Q: What does HSE03 give for Sn2MnTiO8 [Immm]?
A: The calculated band gap is 1.5 eV.

Q: What does HSE06+D3 give for ordered BCl0.5Br2.5 [Pm] (P = 2 GPa)?
A: The calculated band gap is 4.7 eV.

Q: What does DFT-HSE06 give for CuNa2CsO2 [I4/mmm]?
A: The calculated band gap is 3.5 eV.

Q: What does r2SCAN+D3(BJ) give for In3Ga4P6As [R3m] (+3% biaxial strain in the (0001) plane, other dimensions held)?
A: The calculated band gap is 0.9 eV.

Q: What does DD-r2SCANH give for TlIrHfMg [F-43m] (in the MgHfIrAl lattice)?
A: The calculated band gap is 1.3 eV.

Q: What does HISS+SOC give for AgAlO2 (silver aluminate) [Pna21] ((001) in-plane biaxial strain of -3.6%, no out-of-plane cell relaxation)?
A: The calculated band gap is 3.3 eV.
In experiments on unstrained AgAlO2 (orthorhombic β, Pna21), the band gap is 2.95 eV.

Q: What does DFT (LDA) give for TiRuNiAl [F-43m] (on the lattice of HfRuNiAl)?
A: The calculated band gap is 0.0 eV.

Task: estimate the r2SCAN+D3(BJ) result for SiP (silicon phosphide) [R3m] (P = 1 GPa).
Answer: calculated band gap 0.2 eV
Experiment gives SiP (Cmc21) at ambient pressure a band gap of 1.71 eV.

Task: estimate the optB88-vdW result for Co8Pd [I4/mmm].
Answer: calculated band gap 0.0 eV

Task: estimate the DFT-HSE06 result for ordered Hf0.5Zr0.5TaGe [I4mm] (under uniaxial strain of +1% in the [110] direction, other dimensions fixed).
Answer: calculated band gap 0.0 eV

Q: What does HSEsol+SOC give for ZnRh2Zr [Fm-3m] (in the TiRh2Zn lattice)?
A: The calculated band gap is 0.0 eV.

Q: What does HLE17 give for TeSe3O12 [P2]?
A: The calculated band gap is 1.3 eV.